{"formula": "tetragonal BaSrTi2O6", "sg": "P4mm, No. 99", "case": "neutral Ti vacancy (6-fold site), supercell size: 40 atoms", "xc": "LDA", "remark": "doubtful: the moment doesn't fit the electron count, so bands are partly filled on this k-mesh", "net μ_spin per cell [Bohr magnetons]": 2.65, "maximum local spin moment [Bohr magnetons]": 0.317}
{"formula": "trigonal WSSe", "sg": "P-3m1, No. 164", "xc": "PBE+D3(BJ)", "electron effective mass [m₀]": 0.50}
{"formula": "hexagonal Ni2Al5", "sg": "P63/mmc, No. 194", "case": "neutral N interstitial, supercell of 28 atoms, under nickel-rich conditions", "xc": "r2SCAN", "remark": "doubtful", "E_form [eV]": -0.51}
{"formula": "Sc3GaAlN5", "sg": "Cm", "xc": "PBEsol", "mean interatomic distance between scandium and its 6 nearest neighbouring atoms [Å]": 2.205}
{"formula": "HgCdSeTe", "sg": "R3m", "case": "(11-20) surface, 6.8 Å film", "xc": "HSE06", "E_vac − E_CBM [eV]": 3.99}
{"formula": "tetragonal ScInN2", "sg": "P4/mmm, No. 123", "case": "(110) slab, 11.4-Å-thick slab", "xc": "vdW-DF-cx", "remark": "doubtful: it includes the strain energy of another functional's geometry", "surface formation energy [J/m2]": 1.22}
{"formula": "tetragonal LaCoCuSi2", "sg": "I-4m2, No. 119", "case": "Zn substituting for Co, substituted fraction x = 1/5", "xc": "LDA", "remark": "doubtful: it includes the strain energy of another functional's geometry", "substitution energy E_sub [eV]": -0.15}
{"formula": "sulvanite-type Cu3NbS4", "case": "Pb substituting for Cu, substituted fraction x = 1/12", "xc": "PBEsol", "net μ_spin per cell [Bohr magnetons]": 0.995, "maximum local spin moment [Bohr magnetons]": 0.224}
{"formula": "MgAg3", "sg": "I4/mmm", "case": "(100) surface, 6.1 Å film", "xc": "r2SCAN", "electron work function [eV]": 4.02}
{"formula": "orthorhombic Fe2PtNi", "sg": "Pmmm, No. 47", "xc": "EAM (force field)", "Hill-averaged shear modulus G_H [GPa]": 42.60, "Hill-averaged Young's modulus [GPa]": 117.8, "ν_VRH": 0.382, "polycrystalline longitudinal sound velocity [km/s]": 4.176, "shear sound speed (polycrystalline) [km/s]": 1.822, "elastic Debye temperature θ_D [K]": 268.9}
{"formula": "Sc2InGaO6", "sg": "R3", "xc": "PBEsol", "remark": "doubtful", "direction-averaged hole mass m_h (harmonic mean) [m₀]": 2.253}
{"formula": "monoclinic MoReS4", "sg": "C2/m, No. 12", "case": "two-dimensional (2D) nanosheet, layer number N = 1", "xc": "PBE+D3(BJ)", "electron work function [eV]": 4.53}
{"formula": "1T-TiSe2", "sg": "P-3m1, No. 164", "xc": "LDA", "remark": "doubtful: it includes the strain energy of another functional's geometry", "E_f [eV/atom]": -1.14}
{"formula": "cubic SnF2", "sg": "Fm-3m, No. 225", "case": "(111) slab, 13.4-Å-thick slab", "xc": "HSE06@PBE", "calculated E_g^dir [eV]": 4.769}
{"formula": "Ge5Si11", "sg": "Pm", "case": "neutral Ge vacancy (site 2 of 5), 32-atom cell, Ge-rich", "xc": "MS2", "remark": "doubtful: it includes the strain energy of another functional's geometry", "E_form [eV]": 3.32}
{"formula": "rhombohedral LaAlH6", "sg": "R-3m, No. 166", "case": "(11-20) slab, 12.9-Å-thick slab", "xc": "r2SCAN", "E_vac − E_CBM [eV]": 2.89}
{"formula": "Hf2Ti3CN4", "sg": "R-3m", "xc": "vdW-DF-cx", "N(E) within ~0.4 eV of E_F [states/eV per atom]": 0.368}
{"formula": "MgHf2O5", "sg": "Cmcm", "case": "(001) surface, 10.4 Å film", "xc": "r2SCAN", "calculated band gap [eV]": 4.17}
{"formula": "SrScSi4", "sg": "I-4m2", "xc": "LDA", "calculated band gap [eV]": 0.00}
{"formula": "AlNbTe4", "case": "two-dimensional (2D) nanosheet", "xc": "LDA", "electron work function [eV]": 5.14}
{"formula": "layered hexagonal AlN", "case": "O substituting for N, substituted fraction x = 1/24", "xc": "r2SCAN", "lattice parameter along the a axis [Å]": 3.302, "c-axis lattice parameter [Å]": 4.134, "mean distance between the dopant and its 5 nearest neighbours [Å]": 2.031, "ΔV/V (per-atom volumes) [%]": 0.809}
{"formula": "monoclinic Sn2Cu5Te7", "sg": "C2, No. 5", "xc": "PBEsol", "N(E) within ~0.4 eV of E_F [states/eV per atom]": 0.271}
{"formula": "cubic SrCl2", "case": "(110) slab, 22.0-Å-thick slab", "xc": "SevenNet-l3i5+D3(BJ) (machine-learned potential)", "surface formation energy [J/m2]": 0.39}
{"formula": "GaAlAsSb", "sg": "Cm", "xc": "PBE", "E_f [eV/atom]": -0.26}
{"formula": "ReFe3", "sg": "P63/mmc", "case": "(0001) surface, 6.0 Å film", "xc": "r2SCAN", "remark": "doubtful", "surface formation energy [J/m2]": 3.29}
{"formula": "cubic Si4Ge3C", "sg": "P-43m, No. 215", "case": "In substituting for Si, substituted fraction x = 1/16", "xc": "PET-OMat-S (machine-learned potential)", "substitution energy E_sub [eV]": 0.56}
{"formula": "hexagonal Ta2NbN3", "sg": "P-6, No. 174", "case": "Zr substituting for Ta (3-fold site), 8.33% Zr substitution", "xc": "PBE", "N(E) within ~0.4 eV of E_F [states/eV per atom]": 0.102}
{"formula": "rock-salt LiCl", "sg": "Fm-3m", "case": "(110) surface, 20.0 Å film", "xc": "HSE06@PBE", "calculated E_g^dir [eV]": 6.431, "measured": "bulk LiCl (Fm-3m): band gap = 9.4 eV"}
{"formula": "hexagonal BN", "sg": "P-6m2, No. 187", "xc": "rev-vdW-DF2", "calculated band gap [eV]": 4.29, "measured": "optical gap = 6.04 eV (deep-UV cryogenic micro-photoluminescence of the exciton)"}
{"formula": "ZrN", "case": "(10-10) film, about 8 Å thick", "xc": "PBE", "N(E) within ~0.2 eV of E_F [states/eV per atom]": 0.370}
{"formula": "tetragonal VAu4", "sg": "I4/m, No. 87", "xc": "PBEsol", "N(E) within ~0.2 eV of E_F [states/eV per atom]": 0.991, "near-E_F spin polarization [%]": 68.02, "maximum local spin moment [Bohr magnetons]": 2.113, "measured": "ordered moment = 1 μB (for V, pulsed-field magnetization)"}
{"formula": "orthorhombic YAuGe", "sg": "Cmc21, No. 36", "case": "Zr substituting for Y, substituted fraction x = 1/8", "xc": "PBE", "substitution energy E_sub [eV]": 1.35}